[optB86b-vdW] InGaAl2N4 in P-42m, at 7.5 GPa: lowest zone-center optical phonon frequency (negative if imaginary) = 151.2 1/cm
[r2SCAN] Ta₂NbCo₉ in P3̄m1, pressurized to 2.5 GPa: volume strain εV = -0.924 %
[HSE06] wurtzite gallium phosphide: theoretical lowest direct band-gap energy E_dir = 1.988 eV; vs experiment: GaP (P63mc): band gap 2.19 eV (nanostructure, film, 10 K, photoluminescence excitation)
[PBEsol] V₂NbMoO₈ in Cmmm, uniaxial ε_[001] = +1.6%, ε⊥ = 0: D(E) averaged from about 0.4 eV below to about 0.4 eV above EF = 0.526 states/eV per atom, degree of spin polarisation around EF = 47.90 %, highest spin magnetic moment among all atomic sites = 1.348 μ_B, E(ε) − E(0) = 2.629 meV per atom, uniaxial stress σ (positive in tension) = 5.395 GPa
[PBE+D3(BJ)] zirconium nitride iodide in R3̄m, -1% (0001) biaxial strain: lattice parameter a = 3.670 Å, cell length c = 31.38 Å, D_calc = 6.319 g/cc, ⟨dNN⟩ = 2.459 Å, minimum distance from N to its nearest neighbors = 2.158 Å, maximum first-shell bond length around nitrogen = 2.167 Å; vs experiment: unstrained ZrNI (FeOCl type, Pmmn): density 5.31 g/cm³ (X-ray density, X-ray powder diffraction); unstrained ZrNI (R-3m): a = 3.718, c = 31.381 Å (single crystal, single-crystal X-ray diffraction)
[MS2] CoIr₂NiSi₄ in Pm: D(E) averaged from about 0.2 eV below to about 0.2 eV above EF = 0.289 states/eV per atom
[PET-OMat-S (machine-learned potential)] FeCoPtNi in Pmmm, +0.8% (010) biaxial strain: atomic volume = 12.5 Å^3/atom
[MACE-MPA-0 (machine-learned potential)] Ni₃Ag₃Sn₂ in Pmm2 (remark: without LO-TO splitting): ω_max(Γ) = 184 1/cm
[PBE] CdPt₂ in Fd3̄m: B0 = 160 GPa
[LDA] TaNbW2S8 in Pmm2, +3% biaxial strain in the (010) plane (remark: doubtful): D(E) averaged from about 0.4 eV below to about 0.4 eV above EF = 0.406 states/eV per atom
[PBE] ordered CdS₀.₂Se₀.₄Te₀.₄ in R3m: D_calc = 5.308 g/cc, ⟨dNN⟩ = 2.688 Å, lattice parameter a = 4.465 Å, cell length c = 54.74 Å, Cd-site bond length averaged over the 4 nearest neighbours = 2.739 Å
[r2SCAN] ordered W₀.₁₂₅Mo₀.₈₇₅N in P6̄m2: D(E) averaged from about 0.4 eV below to about 0.4 eV above EF = 0.371 states/eV per atom